Computed values

* wurtzite InN, (11$\bar{2}$0) facet, 5.4 Å film: DFT-PBE valence band maximum below the vacuum level 5.18 eV
* TiRhCl6 [C2], sheet, 2 layers: PBE+D3(BJ) valence band maximum below the vacuum level 5.38 eV
* MnFeCoGa [F$\bar{4}$3m], neutral Fe-on-Co antisite defect (FeCo), 32-atom cell: DFT-PBEsol (remark: doubtful) density of states N(E) averaged over approximately E$_F$ ± 0.4 eV 0.860 states/eV per atom, spin polarisation in the vicinity of the Fermi level 71.36 %, net spin magnetic moment per cell 23.43 μB, largest local magnetic moment (spin contribution) 2.496 μB
* MgZnO2, (11-20) film, about 8 Å thick ({110} on the underlying cubic axes): DFT-PBE valence band maximum below the vacuum level 5.48 eV
* SeS3 [Cmc21]: rev-vdW-DF2 (remark: doubtful: the cell and its end members may not have kept one structure) ΔE$_{mix}$ vs. Pbam Se and Pbam S 19.85 meV/atom
* γ-TaNO, (100) facet, 18.6 Å film: MS2 calculated direct gap E$_g$,dir 2.427 eV [experimental value: bulk TaNO (C2/m): smallest direct gap 2.59 eV (powder, optical)]
* LiNbO3-type InFeO$_3$, Cd on the Fe site (CdFe), 25% Cd: HSEsol (remark: not the ground state; doubtful: the run may have ended in a false, metastable or unconverged electronic or spin state) net spin magnetic moment per cell 12 μB
* ordered In$_{0.5}$Ga$_{0.5}$S$_{0.5}$Se$_{0.5}$ [P6$_3$mc]: MACE-MPA-0+D3(BJ) (machine-learned potential) incompressibility 37 GPa
* ordered Sn$_{0.5}$Si$_{0.5}$O$_2$ [Cmmm], (010) facet, 12.9 Å film: DFT-PBEsol average nearest-neighbor distance ⟨d$_{NN}$⟩ 1.848 Å, height difference between the highest and lowest nuclei in the film 12.12 Å, separation of the closest pair of atoms 1.747 Å
* YNi$_2$Ge$_2$ [I4/mmm], neutral H in an interstitial position ($\mathrm{H_{i}}$), 25-atom cell: DFT (LDA) density of states N(E) averaged over approximately E$_F$ ± 0.4 eV 0.588 states/eV per atom
* ZrTa$_5$C$_6$ [P$\bar{3}$m1]: PET-OMat-S (machine-learned potential) elastic stiffness constant C$_{44}$ 215.0 GPa, Voigt-Reuss-Hill Poisson ratio ν$_{VRH}$ 0.241
* zinc-blende HfC [F-43m], (110) surface, 3.5 Å film: PET-OMAD-S (machine-learned potential) γ$_{surf}$ 1.96 J m⁻² [experimental value: HfC (phase not stated): mean surface energy 2.13 J/m² (1723 K, multiphase equilibrium)]
* Cu$_4$Zr$_3$Pd [Im$\bar{3}$m]: DFT-PBEsol formation energy from the elements -0.10 eV atom⁻¹
* Sc$_2$Ge$_2$Te$_5$ [P$\bar{3}$m1], Al on the Ge site (AlGe), 1 in 8: DFT (r2SCAN) (remark: doubtful: the moment doesn't fit the electron count, so bands are partly filled on this k-mesh) net spin magnetic moment per cell 0.553 μB, largest local magnetic moment (spin contribution) 0.123 μB
* WTiO4 [Cmmm], (010) surface, 3.5 Å film: DFT (LDA) electron work function 5.05 eV
* GeSi2N4 [Cc], Bi substituting for Ge, 1 in 4: DFT-PBEsol lattice parameter a 6.603 Å, lattice parameter b 9.543 Å, c-axis length 5.750 Å, mean distance between the dopant and its 4 nearest neighbours 2.155 Å, change in cell volume per atom 4.898 %